| Compound | Symmetry | Case | Method | Remark | Result | observed |
|---|---|---|---|---|---|---|
| Ba2Au3Ge | Pmm2, no. 25 | - | BEEF-vdW | - | density of states within about 0.2 eV of the Fermi energy 0.470 states/eV per atom | - |
| TiNbCu3Al | Amm2, no. 38 | in the unit cell of TiNbRu3Al | DFT-HSE06 | - | density of states within about 0.2 eV of the Fermi energy 0.397 states/eV per atom | - |
| CeScSi | I4/mmm | -3% biaxial strain in the (001) plane, other dimensions held | DFT-HSE06 | - | density of states within about 0.2 eV of the Fermi energy 0.325 states/eV per atom; spin polarisation near the Fermi level 40.97 %; highest spin magnetic moment among all atomic sites 1.225 μ_B | unstrained CeScSi (P-1): ordered moment = 1.51 μB (for Ce, 1.5 K, neutron powder diffraction) |
| ZnCuAl | Ama2, no. 40 | in the unit cell of AuCuAl | DFT-r2SCAN | - | density of states within about 0.2 eV of the Fermi energy 0.192 states/eV per atom; Drude ħω_p (rms average over x, y and z) 4.981 eV; ρ_0λ averaged over transport directions 18.72 10⁻¹⁶ Ω m² | - |
| Ti6IrBi | Pm-3, no. 200 | under biaxial strain of +1% in the (001) plane | r²SCAN-L | - | density of states within about 0.2 eV of the Fermi energy 1.085 states/eV per atom | - |
| Mg2LaZn2 | I4/mmm, no. 139 | under biaxial strain of -1% in the (110) plane | vdW-DF2 | - | density of states within about 0.2 eV of the Fermi energy 0.913 states/eV per atom; strain energy 1.689 meV atom⁻¹; mean in-plane stress (negative in compression) -0.845 GPa | - |
| Ru2W3CN4 | P3m1 | on the lattice of Ti2W3CN4 | DFT-PBEsol | - | density of states within about 0.2 eV of the Fermi energy 0.496 states/eV per atom | - |
| RuCuAl6 | Fm-3m, no. 225 | - | DFT-r2SCAN | doubtful | density of states within about 0.2 eV of the Fermi energy 0.360 states/eV per atom | - |
| Ag2LaAs2 | P-3m1, no. 164 | - | DFT (LDA) | - | density of states within about 0.2 eV of the Fermi energy 0.568 states/eV per atom | - |
| Sn3S3Se2Te | P3m1, no. 156 | - | TASK | - | density of states within about 0.2 eV of the Fermi energy 0.323 states/eV per atom | - |
| BaScAl | P4/nmm, no. 129 | in the unit cell of BaScSn | DFT-HSE06 | - | density of states within about 0.2 eV of the Fermi energy 0.293 states/eV per atom | - |
| LaAgGa2 | R-3m, no. 166 | - | DFT-r2SCAN | - | density of states within about 0.2 eV of the Fermi energy 0.413 states/eV per atom; Fermi-surface average of v_F 6.047 10⁵ m/s | - |
| Ca2IrB | R3m, no. 160 | - | DFT (LDA) | - | density of states within about 0.2 eV of the Fermi energy 0.576 states/eV per atom; Drude ħω_p (rms average over x, y and z) 3.759 eV; basal-plane Drude plasma energy ħω_p 4.248 eV; unscreened plasma frequency along c 2.510 eV; ρ_0λ averaged over transport directions 17.53 10⁻¹⁶ Ω m²; basal-plane ρλ 14.13 10⁻¹⁶ Ω m² | - |
| Rh4NiAu | P4/mmm, no. 123 | - | DFT-PBEsol | - | density of states within about 0.2 eV of the Fermi energy 1.654 states/eV per atom | - |
| Ta3Sn | Cmcm, no. 63 | - | DFT-PBEsol | - | density of states within about 0.2 eV of the Fermi energy 0.840 states/eV per atom | - |
| Bi2Te3-type In2Te3 | - | +2.4% strain along [0001], no Poisson relaxation | r²SCAN-L | - | density of states within about 0.2 eV of the Fermi energy 0.288 states/eV per atom | - |